Calculated properties

PBEsol run on ZrS2 (space group I41/amd) (remark: doubtful: it includes the strain energy of another functional's geometry) finished: formation energy = -1.5 eV/atom [expt.: ZrS2 (P-3m1): formation enthalpy = -135.3 kcal/mol, or -1.956 eV/atom (298 K)]
GW (G₀W₀@LDA) run on AlSb finished: calculated smallest direct gap = 1.960 eV [expt.: smallest direct gap = 2.3 eV (300 K)]
PBE+D3(BJ) run on SnMoS4 (space group P-6m2, no. 187), uniaxial strain ∥ [0001]: +3% finished: lowest optical phonon at the zone centre (negative if imaginary) = 20.92 cm⁻¹
r2SCAN run on B2 FeRh (space group Pm-3m, no. 221) finished: magnetic moment = 2.2 μB/atom [expt.: saturation moment per atom = 1.85 μB (CsCl-type, polycrystal, 52.0 at.% Rh; high-temperature ferromagnetic phase, extrapolated to 0 K, magnetization)]
SevenNet-l3i5 (machine-learned potential) run on hexagonal-diamond Ge (space group P6_3/mmc, no. 194) (remark: without LO-TO splitting) finished: highest zone-center phonon = 220 cm-1 [expt.: highest zone-centre phonon = 299 cm⁻¹ (4-layer polytype, powder, Raman)]
PBE run on AgAl (space group P-6m2), +2.4% uniaxial strain along [0001], other dimensions held finished: density of states within about 0.2 eV of the Fermi level = 0.273 states/eV per atom, mean Fermi velocity = 9.800 10⁵ m/s, uniaxial stress, positive in tension = 3.638 GPa
PBEsol run on CdZnTe2 (space group P3m1, no. 156) finished: density = 5.846 g/cm³, mean distance to the nearest neighbour = 2.673 Å, lattice constant a = 4.410 Å, lattice constant c = 7.301 Å, mean distance from the Zn site to its 4 nearest neighbours = 2.660 Å
PBE run on ScIn2GaO6 (space group P-6m2, no. 187) finished: formation energy = -2.1 eV/atom
PBE run on Y5Ni2Bi (space group I4/mcm, no. 140) finished: largest spin moment on one atom = 0.000 μB
PBEsol run on Ru2CoSn (space group P4_2/mmc, no. 131) finished: calculated band gap = 0.0 eV
vdW-DF-C09 run on Pt2Se3Te (space group P3m1), -1.6% biaxial strain in the (0001) plane finished: density of states within about 0.2 eV of the Fermi level = 0.563 states/eV per atom, energy relative to the unstrained cell = 4.689 meV/atom, mean in-plane stress, positive in tension = -2.141 GPa
PET-MAD-S 1.6+D3(BJ) (machine-learned potential) run on In4Se3S (space group P3m1) finished: volume = 29 Å³/atom
PBEsol run on MnFeCo3Ni3 (space group P4mm), +3% uniaxial strain along [001] finished: magnetic moment = 1.3 μB/atom
PET-MAD-S 1.6+D3(BJ) (machine-learned potential) run on HfPtS4 (space group P2/m), -2% biaxial strain in the (100) plane finished: energy relative to the unstrained cell = 6.882 meV/atom, mean in-plane stress, positive in tension = -2.682 GPa
MACE-MPA-0 (machine-learned potential) run on TiWC2 (space group R-3m, no. 166) finished: lowest optical phonon at the zone centre (negative if imaginary) = 95.53 cm⁻¹
rSCAN run on FeCoNi2 (space group R3m, no. 160) finished: density of states within about 0.2 eV of the Fermi level = 0.913 states/eV per atom, spin polarisation near the Fermi level = -69.82 %, largest spin moment on one atom = 3.057 μB
RPBE run on SnGeTiSiO8 (space group Imm2, no. 44) finished: electron effective mass = 1.48 m_e
SevenNet-l3i5 (machine-learned potential) run on InGaAl2S5O (space group P1, no. 1), under biaxial strain of -3% in the (001) plane finished: volume = 19 Å³/atom
PBE run on L12 NbCo3 (space group Pm-3m, no. 221) (remark: without LO-TO splitting) finished: highest zone-center phonon = 254 cm-1
PBEsol run on YSc6InN8 (space group C2/m, no. 12) finished: hole mass (harmonic mean over directions) = 0.370 m_e
PBEsol run on CsAgF2 (space group P4/mmm) finished: calculated smallest direct gap = 1.701 eV
PBE run on HfZr2O6 (space group C2, no. 5) finished: electron effective mass = 0.63 m_e
PBEsol run on Sn2Si3C5 (space group R3m, no. 160), under biaxial strain of +2% in the (10-10) plane finished: calculated band gap = 0.5 eV
MACE-MPA-0+D3(BJ) (machine-learned potential) run on Sc2GeSiO7 (space group Cm) finished: formation energy = -3.1 eV/atom
rSCAN run on InCuO (space group Cmme, no. 67) finished: density of states within about 0.4 eV of the Fermi level = 0.151 states/eV per atom
PBE run on HgZnTe2 (space group P3m1, no. 156) finished: lowest optical phonon at the zone centre (negative if imaginary) = 24.93 cm⁻¹
PBE+D3(BJ) run on PbZnSiS4 (space group R3m, no. 160), under biaxial strain of -0.5% in the (0001) plane finished: strain normal to the (0001) plane = 0.205 %
PBEsol run on HfGeSi4O12 (space group C2) (remark: doubtful) finished: longest distance from O to its first shell of neighbours = 1.762 Å
SCAN run on orthorhombic ZnSiN2 (space group Pna2_1, no. 33) finished: hole mass (harmonic mean over directions) = 1.176 m_e
rev-vdW-DF2 run on SnWS4 (space group P2/m, no. 10) finished: density of states within about 0.2 eV of the Fermi level = 0.270 states/eV per atom
PBE run on HfTiO4 (space group I41md), +2.25% biaxial strain in the (001) plane finished: electron effective mass = 1.43 m_e
vdW-DF-C09 run on MnNi (space group Amm2, no. 38) finished: magnetic moment = 0.0 μB/atom